Calculated properties

We ran DFT (PBEsol) on an O-for-N substitution (O_N) (next to 4 Ga) in Ga2AlN3 (gallium aluminum nitride) (space group P3m1) (under +4.5% of biaxial strain in the (0001) plane ({111} on the underlying cubic axes), 1 in 12) and found that its substitutional energy is -1.01 eV. We ran DFT (LDA) on a P-for-Te substitution (P_Te) (site 4 of 8) in VMo3Te8 (vanadium molybdenum telluride) (space group Pm) (1 in 16) and found that its average DOS within approximately ±0.4 eV of the Fermi level is 0.435 states/eV per atom. When a freestanding sheet of GeBiSbTe4 (space group R3m) (1 layer) is calculated with rev-vdW-DF2, the average nearest-neighbor distance is 2.999 Å, the thickness t measured between outermost atomic centres is 11.24 Å and the length of lattice vector a is 4.270 Å. We ran DFT (LDA) on CdHg3I8 (space group Pmm2) and found that its volume per atom is 38.0 A^3/atom. We ran DFT (PBEsol) on Mg2HgZnSe4 (magnesium mercury zinc selenide) (space group Cm) (remark: without LO-TO splitting) and found that its maximum zone-center phonon frequency (no LO-TO splitting) is 293 cm⁻¹. We ran HSE06@PBE on MoSSe (space group P63mc) and found that its calculated energy gap is 1.12 eV. As measured, MoSSe (P3m1) has an optical gap of 1.68 eV (film, 1 layer, photoluminescence). When a (11-20)-oriented surface of InGaAl2Sb4 (indium gallium aluminum antimonide) (space group R3m) (4.4 Å film) is calculated with DFT (PBEsol), the ionization energy is 5.00 eV. We ran HSE03 on the (100) surface of YNbO4 (space group P21) (15.3 Å film) and found that its ionization energy is 7.71 eV. When the Pd-Ni compound PdNi (space group C2/m) is calculated with MEAM (force field) (remark: without LO-TO splitting), the maximum zone-center phonon frequency (no LO-TO splitting) is 245 cm⁻¹. When a (0001)-oriented surface of hexagonal close-packed lead (11.9 Å film) is calculated with DFT (PBEsol), the work function is 3.80 eV. In experiments on Pb (phase not stated), the work function is 4.25 eV (polycrystal or average over low-index faces). When a (100)-oriented surface of Co-Ag-Al compound CoAgAl (space group I4mm) (7.3 Å film) is calculated with DFT (PBE), the average DOS within approximately ±0.2 eV of the Fermi level is 1.034 states/eV per atom. We ran DFT (PBE) on a (100)-oriented surface of ZrVP (zirconium vanadium phosphide) (space group Pnma) (9.8 Å film) and found that its calculated energy gap is 0.00 eV. When the Ag-Cu-Al compound AgCuAl3 (space group P3m1) is calculated with DFT (PBEsol), the average DOS within approximately ±0.2 eV of the Fermi level is 0.288 states/eV per atom, the G_VRH is 29.09 GPa, the isotropic Young's modulus in the Voigt–Reuss–Hill (VRH) scheme is 79.61 GPa, the elastic constant C11 is 158.6 GPa, the elastic constant C12 is 88.03 GPa and the elastic constant C13 is 56.89 GPa. We ran DFT (PBE) on a Fe-for-Ge substitution (Fe_Ge) (site 1 of 2) in GeSiO4 (space group Pmmm) (25% Fe) and found that its total spin moment per cell is 2 Bohr magnetons and its largest atomic spin magnetic moment is 1.859 Bohr magnetons. We ran DFT (PBE) on a (001)-oriented surface of PdBiSb (palladium bismuth antimonide) (space group P-1) (12.6 Å film) and found that its specific surface energy is 0.32 J m⁻². When a (11-20)-oriented surface of GaAlN2 (gallium aluminum nitride) (space group P3m1) (9.5 Å film) is calculated with DFT (LDA), the calculated Eg^dir is 2.259 eV. When a freestanding sheet of BiSbSeTe2 is calculated with DFT (PBEsol), the length of lattice vector a is 4.208 Å, the b lattice parameter is 7.307 Å and the thickness t measured between outermost atomic centres is 7.126 Å. We ran MACE-MPA-0 (machine-learned potential) on In4AlGaSb6 (indium aluminum gallium antimonide) (space group Pm) and found that its bulk modulus is 44 GPa. When a (11-20)-oriented surface of GeSnPCl (space group R3m) (7.8 Å film) is calculated with DFT (PBEsol), the specific surface energy is 0.36 J m⁻². When a freestanding sheet of MoReSe4 (molybdenum rhenium selenide) (space group Cm) (3 layers) is calculated with PBE+D3(BJ), the work function is 4.20 eV. When Zn4HfSnO8 (zinc hafnium tin oxide) (space group F-43m) is calculated with DFT (PBEsol), the speed of sound (shear waves, polycrystal) is 2.615 km s⁻¹ and the Debye temperature (elastic) is 388.2 K. We ran DFT (LDA) on N substituting for O (site 2 of 3) in θ-Al2O3 (space group C2/m) (5.56% N) and found that its total spin moment per cell is 1 Bohr magnetons and its largest atomic spin magnetic moment is 0.278 Bohr magnetons. When a Pt-for-Ru substitution (Pt_Ru) (next to 6 Co and 6 Ru) in Ru-Ir-Co compound Ru2Ir5Co5 (space group P3m1) (25% Pt) is calculated with DFT (r2SCAN), the average DOS within approximately ±0.4 eV of the Fermi level is 0.931 states/eV per atom, the spin polarization near the Fermi level is -9.44 %, the total spin moment per cell is 21.34 Bohr magnetons and the largest atomic spin magnetic moment is 2.151 Bohr magnetons. We ran AM05 on Sn2S3Te (space group R-3m) and found that its calculated ε(lowest unoccupied) − ε(highest occupied) is 0.035 eV. We ran PET-OMAD-S (machine-learned potential) on InGaAlAs3 (indium gallium aluminum arsenide) (space group Imm2) and found that its volume per atom is 24.5 A^3/atom. When ScAlIn2O6 (scandium aluminum indium oxide) (space group R3) is calculated with DFT (PBEsol), the elastic constant C44 is 84.30 GPa, the frequency of the highest optical mode at Γ in the computed cell is 653.5 cm⁻¹, the ΔE_mix vs. R3 ScAl3O6 and R3 ScIn3O6 is 16.31 meV atom⁻¹, the VRH Poisson's ratio is 0.295, the polycrystalline longitudinal sound velocity is 7.093 km s⁻¹ and the speed of sound (shear waves, polycrystal) is 3.823 km s⁻¹. We ran PBE+D4 on the (11-20) surface of CuZnS2 (space group P3m1) (7.3 Å film) (remark: doubtful: it includes the strain energy of another functional's geometry) and found that its specific surface energy is 0.69 J m⁻². When the Co-Cu-Al compound CoCuAl2 (space group Pmn2_1) is calculated with PET-OMat-S (machine-learned potential), the bulk modulus is 138 GPa. When a (101)-oriented surface of tetragonal diiron boride (6.4 Å film) is calculated with DFT (PBEsol), the work function is 4.41 eV. When Fe2B (I4/mcm) is measured, the work function is 3.3 eV. When a (110)-oriented surface of fct iron platinum (11.4 Å film) is calculated with WC (remark: doubtful), the spin polarization near the Fermi level is -43.82 %. We ran DFT (PBEsol) on a (11-20)-oriented surface of wurtzite magnesium selenide (8.4 Å film) and found that its CBM depth below vacuum is 3.52 eV. We ran r2SCAN+rVV10 on a neutral Mo vacancy (site 2 of 2) in CaPbMo2O8 (space group I-4) (24-atom cell) and found that its total spin moment per cell is 2 Bohr magnetons and its largest atomic spin magnetic moment is 0.799 Bohr magnetons.